Simulation summary

| Crystal | Symmetry | Case | measured | Functional | Remark | Result |
|---|---|---|---|---|---|---|
| ordered Sn$_{0.375}$Ge$_{0.625}$ | Pmm2 | - | - | LAK | - | calculated E$_{g}$ 0.00 eV |
| ordered Sc$_{0.5}$Ga$_{0.5}$N | Imma | - | - | DFT-PBEsol | - | energy relative to the R$\bar{3}$m ordering 27.55 meV/atom |
| β-copper(I) chloride | - | +1.6% uniaxial deformation along [1$\bar{1}$00] | unstrained CuCl (zincblende, F-43m): band gap 3.4 eV | r²SCANh | - | calculated direct band gap 1.858 eV |
| MgZnF4 | Cmmm | - | - | HSE06@PBE | - | calculated E$_{g}$ 7.31 eV |
| BaMg2Bi2 | P-3m1 | - | - | PET-OMAD-S+D3(BJ) (machine-learned potential) | - | lowest optical-branch frequency at the BZ center (negative for an imaginary mode) 54.97 1/cm |
| ordered Cd$_{0.25}$Zn$_{0.75}$S | P3m1 | +1.6% uniaxial deformation along [0001] | - | Stillinger-Weber (force field) | - | E$_{strained}$ − E$_{unstrained}$ 1.426 meV/atom; axial stress under uniaxial loading (tensile positive) 1.307 GPa |
| Lu2ScAlO6 | P4/mmm | - | - | DFT-PBEsol | - | average electron effective mass 0.46 m₀ |
| B2 cobalt aluminide | Pm$\bar{3}$m | - | - | DFT-PBE | - | atomic volume 11.6 A^3/atom |
| ferrite (iron) | - | - | volume 11.78 Å³/atom (298 K, diffraction) | DFT (r2SCAN) | - | atomic volume 11.7 A^3/atom |
| calcite-type ScBO3 | R-3c | +3.6% biaxial strain in the (0001) plane | unstrained ScBO3 (R-3c): a = 4.754, c = 15.277 Å (powder, X-ray diffraction at ambient conditions); unstrained ScBO3 (calcite type, R-3c): density 3.45 g/cm³ | DFT-PBE | - | lattice parameter along the a axis 4.963 Å; unit-cell edge length c 14.91 Å; ρ$_{calc}$ 3.250 g/cc; mean nearest-neighbour distance 1.557 Å; shortest B–neighbor distance in the first coordination shell 1.401 Å; longest B–X distance (X = first-shell neighbor) 1.401 Å |
| InAlO3 | Pm-3m | - | - | DFT (LDA) | - | electronic DOS in a window of about ±0.2 eV centered on the Fermi energy 0.296 states/eV per atom |
| CsCl-type BePd | - | - | - | DFT-PBEsol | - | calculated E$_{g}$ 0.00 eV |
| VMnAs | P4/nmm | - | a = 3.722, c = 6.483 Å (diffraction) | DFT-PBEsol | - | lattice parameter along the a axis 3.565 Å; unit-cell edge length c 6.357 Å; ρ$_{calc}$ 7.432 g/cc; mean nearest-neighbour distance 2.458 Å; shortest V–neighbor distance in the first coordination shell 2.521 Å; longest V–X distance (X = first-shell neighbor) 2.743 Å |
| fluorite-type Al$_{2}$Cu | - | +3% (001) biaxial strain | - | DFT-PBE | without LO-TO splitting | top zone-centre optical mode 300 1/cm |
| SrSnTi2O6 | P4/mmm | - | - | PBE+U | doubtful | hole effective mass (harmonic mean over directions) 0.793 m₀ |
| Sr2MgMoO6 | Fm-3m | - | - | MACE-MPA-0 (machine-learned potential) | - | bulk elastic modulus 131 GPa |
| GeSi2 | P3m1 | -3% uniaxial strain along [0001], other dimensions held | - | DFT-PBEsol | - | calculated E$_{g}$ 0.17 eV |
| PbSnI$_{6}$ | R3 | - | - | PBE+D3 | - | atomic volume 43.7 A^3/atom |
| HfSn$_{3}$O$_{8}$ | C222 | ε$_{biax}$ = -2.25% in the (001) plane, all other strains zero | - | SevenNet-0+D3(BJ) (machine-learned potential) | - | E$_{strained}$ − E$_{unstrained}$ 14.38 meV/atom; half-trace of the in-plane stress tensor (compression negative) -7.667 GPa |
| Fe$_{3}$Co$_{2}$Pd | P4/mmm | - | - | revPBE | - | total magnetic moment per atom 2.06 μB/atom |
| Mn$_{3}$Al | Fm$\bar{3}$m | - | - | DFT (LDA) | not the ground state | electronic DOS in a window of about ±0.2 eV centered on the Fermi energy 1.336 states/eV per atom; average band velocity magnitude at E$_{F}$ 1.848 10⁵ m/s; maximum spin magnetic moment on a single atom 0.908 μ_B |
| cubic SrRuO3 | Pm-3m | - | - | DFT-PBE | not the ground state | electronic DOS in a window of about ±0.2 eV centered on the Fermi energy 0.408 states/eV per atom; electron spin polarization in an energy window around E$_{F}$ -9.09 %; structural energy difference relative to the Cmcm form -8.76 meV/atom |
| Nb$_{2}$ZrRe | P2/m | - | - | MACE-MPA-0 (machine-learned potential) | - | bulk elastic modulus 207 GPa |
| ordered Cd$_{0.8}$Hg$_{0.2}$Se | I$\bar{4}$m2 | +1% (100) biaxial strain | - | hybrid DFT (HSE06) | - | calculated direct band gap 1.048 eV |
| Pb2Sn2SeTe3 | P4/mmm | - | - | MACE-MPA-0 (machine-learned potential) | - | E$_{form}$ -0.38 eV/atom |
| Fe$_{5}$Co$_{3}$Pt$_{2}$ | P4/mmm | in the Fe$_{5}$Co$_{3}$Ni$_{2}$ lattice | - | DFT (LDA) | doubtful | electronic DOS in a window of about ±0.2 eV centered on the Fermi energy 1.544 states/eV per atom; electron spin polarization in an energy window around E$_{F}$ -15.79 % |
| MnAsTe$_{3}$ | C2/m | - | - | r²SCAN+rVV10 | - | total magnetic moment per atom 0.00 μB/atom |
| ordered W$_{0.75}$Mo$_{0.25}$O$_{2}$ | P$\bar{6}$m2 | - | - | rVV10 | - | atomic volume 11.7 A^3/atom |
| GeSiS$_{2}$Se$_{2}$ | C2 | ordered C2 structure with 50% unlike-atom pairs | - | rSCAN | doubtful: it includes the strain energy of another functional's geometry | E$_{form}$ -0.47 eV/atom |
| Pb$_{4}$SnSeTe$_{4}$ | P4mm | - | - | DFT (LDA) | doubtful | electronic DOS in a window of about ±0.2 eV centered on the Fermi energy 0.480 states/eV per atom |
| Na$_{2}$Cr$_{3}$GaO$_{8}$ | C2/c | - | - | DFT (r2SCAN) | - | maximum spin magnetic moment on a single atom 2.850 μ_B |
| LiH (lithium hydride) | Fm$\bar{3}$m | -2% uniaxial deformation along [111] | unstrained LiH (Fm-3m): static permittivity 12.9 (298 K, 7Li isotope) | DFT (LDA) | - | static dielectric constant κ 13.9 |